With r²SCANh, we obtain for chalcopyrite CdGeP2 (space group I-42d, #122) an atomic volume of 22 A^3/atom. Measurements on CdGeP2 (I-42d) find a volume of 22.15 Å³/atom (diffraction).

With HSE, we obtain for BiMg3Sb (space group P3m1, #156) a calculated minimum direct band gap of 0.99 eV and a calculated band gap in the presence of spin-orbit coupling of 0.00 eV.

With r²SCAN, we obtain for a (10-11)-oriented surface of SnTa8 (space group R-3, #148) a work function φ of 4.1 eV.

Calculations on BLi2NaO3 (space group Pmmn, #59) (element: Li) with r²SCAN yield a negative of the relaxation volume of the lowest-energy Li vacancy of 35.8 Å^3 and a ΔM_tot of the cell on removal of one Li atom of 0.99 μ_B.

With r²SCAN, we obtain for a (110)-oriented surface of CaGe4O12Y2 (space group Cmme, #67) (remark: may be polar) a surface energy σ of 1.4 J/m^2.

With r²SCAN+rVV10, we obtain for BiLiNd (space group Pnma, #62) a calculated density of 7.82 g cm⁻³, an E_compound − E_competing phases of 6 meV per atom and an electronic DOS g(EF) of 0.13 per eV per atom.

Calculations on Ag8Cu8Ge7Hg8MoS32 (space group I-4, #82) with r²SCAN yield an atomic volume of 21 A^3/atom.

With r²SCAN, we obtain for PdPt8 (space group I4/mmm, #139) (remark: the magnetic order is undecided) a max. atomic moment of 0.37 μ_B, a μ_0M_s of 0.25 T, a modulus of the electron spin polarization P(EF) of 27 % and an energy advantage of parallel spin alignment over the best alternative arrangement of 2 meV per magnetic atom.

With HSE, we obtain for Ag2GeHgSe4 (space group I-42m, #121) a calculated minimum direct band gap of 0.51 eV.

With r²SCAN, we obtain for La3AsS6 (space group Cmc21) an atomic volume of 28 A^3/atom.

Calculations on As3S4Y8 (space group C2/m, #12) with r²SCAN yield a magnetization M of 0.0 μB per atom.

With G0W0 from r²SCAN, we obtain for HgRb2Se2 (space group Pbam, #55) (atoms: as cut) a calculated G0W0 band gap of 3.60 eV.

Calculations on a (011)-oriented surface of Al6CuRu5 (space group Immm, #71) with RPBE yield a surface energy σ of 2.2 J/m^2.

With r²SCAN+U, we obtain for Ca16Cr15O48Se (space group P-1, #2) (remark: the magnetic order is undecided) a max. atomic moment of 2.17 μ_B, a μ_0M_s of 0.11 T and an energy advantage of parallel spin alignment over the best alternative arrangement of -6 meV per magnetic atom.

With r²SCAN, we obtain for NaPt3Si2 (space group Imma, #74) a calculated bandgap of 0.0 eV.

With r²SCAN+U, we obtain for MoO6Sc2 (space group P321, #150) a calculated density of 4.47 g cm⁻³ and an E_compound − E_competing phases of 30 meV per atom.